Computed values

When the (0001) surface plane of A-gadolinium oxide (17.3 Å film) is calculated with r²SCAN, the magnetic moment is 2.8 μB/atom. When monoclinic BiSn₂Sb₃Te₈ (Pm, #6) is calculated with MACE-MPA-0 (machine-learned potential), the volume is 33 Å³/atom. When monoclinic TiHfGeSi₃ (C2, #5) is calculated with PBEsol, the density of states within about 0.2 eV of the Fermi level is 0.347 states/eV per atom. When the (111) surface plane of cubic barium fluoride (Fm3̄m, #225) (14.5 Å film) is calculated with PBE, the mean distance to the nearest neighbour is 2.685 Å, the distance between the film's outermost nuclei is 12.47 Å and the shortest distance between two atoms is 2.674 Å. We ran PBE on the (101̄0) surface plane of hexagonal SiC (silicon carbide) (P6₃/mmc, #194) (12.4 Å film) and found that its work function is 5.9 eV. Experiment gives SiC (phase not stated) a work function of 3.5 eV (thermionic emission). When a neutral Al-on-Ru antisite defect in Heusler AlRu₂Ti (32-atom cell, from the pure elements) is calculated with SevenNet-0 (machine-learned potential), the formation energy is 0.3 eV. We ran PBEsol on the (100) surface of Pd2Ni3 (C2/m) (7.3 Å film) and found that its mean distance to the nearest neighbour is 2.479 Å, its distance between the film's outermost nuclei is 6.333 Å and its shortest distance between two atoms is 2.458 Å. When tetragonal ordered Mg₀.₅Cd₀.₅S (P4/mmm, #123) is calculated with PBEsol, the lattice constant a is 3.756 Å, the lattice constant c is 5.315 Å, the density is 4.448 g/cm³, the mean distance to the nearest neighbour is 2.656 Å and the shortest distance between two atoms is 2.656 Å. We ran PBE+D3(BJ) on a neutral O vacancy (next to 2 Mg and 2 Zn) in MgZn3O4 (Amm2) (32-atom cell) and found that its calculated widest gap near the Fermi level is 1.864 eV and its calculated gap between filled and empty levels is 1.864 eV. In the lab, Mg0.25Zn0.75O (alloy, wurtzite, P63mc) shows a band gap of 3.8 eV (film, 300 K, optical absorption). When a two-dimensional (2D) nanosheet of rhombohedral germanium selenide (R3m, #160) (5 layers) is calculated with PBEsol (remark: doubtful), the work function is 5.2 eV. Measurements on GeSe (Pnma) find a work function of 5.27 eV (photoemission). We ran PBEsol on the (112̄0) surface plane of rhombohedral PbCd (R3̄m, #166) (8.5 Å film) and found that its mean distance to the nearest neighbour is 3.126 Å, its distance between the film's outermost nuclei is 6.860 Å and its shortest distance between two atoms is 3.070 Å. We ran PBE on a sheet of GeP and found that its electron affinity is 4.1 eV. We ran vdW-DF-cx on the (110) surface of Sc2InN3 (I4/mmm) (6.7 Å film) and found that its electron affinity is 2.8 eV. When the (101̄0) surface plane of rhombohedral ordered Sc₀.₅Ga₀.₅N (R3̄m, #166) (3.6 Å film) is calculated with PBE, the mean distance to the nearest neighbour is 1.967 Å, the distance between the film's outermost nuclei is 2.849 Å and the shortest distance between two atoms is 1.924 Å. We ran r²SCAN on orthorhombic WNbVTaO₈ (Imm2, #44) and found that its density of states within about 0.4 eV of the Fermi level is 0.312 states/eV per atom. When the (10-10) surface of PbSn2SSe2 (P-3m1) (3.6 Å film) is calculated with PBE, the ionization potential is 4.4 eV. When the (101̄0) surface plane of hexagonal CoTiSi (P6̄2m, #189) (5.2 Å film) is calculated with PBEsol, the density of states within about 0.2 eV of the Fermi level is 1.206 states/eV per atom. We ran PET-OMat-S (machine-learned potential) on K2PtH4 (I4/mmm) and found that its volume is 19 Å³/atom. When the (112̄0) surface plane of hexagonal Mg₂PCl (P6̄m2, #187) (9.0 Å film) is calculated with MACE-MPA-0 (machine-learned potential), the surface energy is 0.3 J/m2. When the (111) surface plane of L12 Pd₃Ti (Pm3̄m, #221) (4.5 Å film) is calculated with PBE, the density of states within about 0.2 eV of the Fermi level is 0.908 states/eV per atom. When the (11-20) surface of In2GaAl2P5 (R3m) (4.0 Å film) is calculated with PBEsol, the ionization potential is 5.7 eV. When rhombohedral CdScInO₄ (R3m, #160) is calculated with HSEsol, the calculated widest gap near the Fermi level is 2.615 eV and the calculated gap between filled and empty levels is 2.615 eV. We ran optB88-vdW on a two-dimensional (2D) nanosheet of orthorhombic VWS₃Te (Pmn2₁, #31) (1 layer) (remark: doubtful) and found that its work function is 6.0 eV. When the (11-20) surface of CoNiSi4 (R-3m) (7.5 Å film) is calculated with PBE, the density of states within about 0.2 eV of the Fermi level is 0.392 states/eV per atom.